Computed values

Formula; Symmetry; System; expt.; Functional; Result
TaTiO4; Cmmm; -; -; DFT (r2SCAN); "density of states within about 0.2 eV of the Fermi energy 0.449 states/eV per atom; degree of spin polarisation around EF 71.42 %; max. atomic spin moment ms 0.451 μB"
lithium formate monohydrate (LiCH3O3); -; biaxially strained by -0.5% in the (001) plane; LiCH3O3 (Pna21): a = 9.989, b = 6.504, c = 4.856 Å (X-ray diffraction, on the paper's own axes); PBE+D3(BJ); "unit-cell edge length a 9.868 Å; unit cell dimension c 4.844 Å; calculated density 1.528 g cm⁻³; average nearest-neighbor distance 1.207 Å; shortest H–neighbor distance in the first coordination shell 0.990 Å; maximum distance from H to its first-shell neighbors 1.109 Å"